Calculated properties

| formula | space group | system | method | remark | highest-frequency Γ mode without LO–TO splitting [1/cm] | measured |
|---|---|---|---|---|---|---|
| HfTiMoCu | F$\bar{4}$3m | - | PET-OMat-S (machine-learned potential) | without LO-TO splitting | 224 | - |
| Pb$_{4}$STe$_{3}$ | C2/m | - | PET-OMat-S (machine-learned potential) | without LO-TO splitting | 148 | - |
| HfZr$_{2}$S$_{2}$Se$_{4}$ | P3m1 | +1.5% biaxial strain in the (0001) plane | r2SCAN+D3(BJ) | without LO-TO splitting | 312 | - |
| ScPd2CuGa2 | P-3m1 | - | PBEsol | without LO-TO splitting | 233 | - |
| MgSc$_{2}$SnO$_{6}$ | R3 | - | rigid-ion Morse (force field) | without LO-TO splitting | 757 | - |
| WMoRu | P4/nmm | - | PBEsol | without LO-TO splitting | 264 | - |
| orthorhombic SiS2 | Ibam | +3% uniaxial strain along [100], other dimensions held | PBEsol+D3(BJ) | doubtful: it relaxed to a cell whose proportions differ from the given one's by over 8%; without LO-TO splitting | 616 | unstrained SiS2 (bulk chain structure of edge-sharing tetrahedra, Ibam): highest zone-centre phonon 630 cm⁻¹ (Raman) |
| anti-ReO3 copper nitride | - | - | HSE06 | without LO-TO splitting | 662 | Cu3N (cubic anti-ReO3, Pm-3m): highest zone-centre phonon 629.1 cm⁻¹ (film, FTIR reflectivity and transmissivity) |
| BaPbSe2 | P4/mmm | - | WC | without LO-TO splitting | 158 | - |
| ScAlN$_{2}$ | R$\bar{3}$m | - | r2SCAN | without LO-TO splitting | 702 | - |
| In2S3 | R-3c | -0.5% biaxial strain in the (10-10) plane | r2SCAN | without LO-TO splitting | 344 | unstrained In2S3 (tetragonal defect spinel, I41/amd): highest zone-centre phonon 367 cm⁻¹ (Raman scattering) |
| LiAgTe | P-6m2 | - | PBEsol | without LO-TO splitting | 174 | - |
| Ir$_{3}$Sn$_{2}$Pb | R32 | - | PBEsol | without LO-TO splitting | 195 | - |
| H$_{4}$SnP$_{2}$F$_{2}$ | C2/m | - | HSE06+D3(BJ) | without LO-TO splitting | 2521 | - |
| MoHf3CN3 | Pm-3m | - | HSE06 | without LO-TO splitting | 612 | - |
| AuAsCO | P2$_{1}$/m | - | HSE06+D3(BJ) | without LO-TO splitting | 2043 | - |
| RhCuAl$_{4}$ | P3m1 | - | PBEsol | without LO-TO splitting | 353 | - |
| Ti$_{2}$TaPd | P4/mmm | - | EAM (force field) | without LO-TO splitting | 225 | - |
| Zn$_{3}$Hg$_{3}$Se$_{5}$Te | P3m1 | - | r2SCAN | without LO-TO splitting | 225 | - |
| Mg$_{2}$ZnO$_{3}$ | Immm | - | r2SCAN+D3(BJ) | without LO-TO splitting | 514 | - |
| Sc$_{2}$S | P4/nmm | - | MACE-MPA-0 (machine-learned potential) | without LO-TO splitting | 313 | - |
| PdPt$_{3}$ | I4/mmm | - | EAM (force field) | without LO-TO splitting | 184 | - |
| Cs$_{3}$TeO$_{4}$F | P$\bar{4}$3m | - | SevenNet-0 (machine-learned potential) | without LO-TO splitting | 756 | - |
| Zr$_{3}$CuAu$_{5}$Al$_{3}$ | Imm2 | - | r2SCAN | without LO-TO splitting | 263 | - |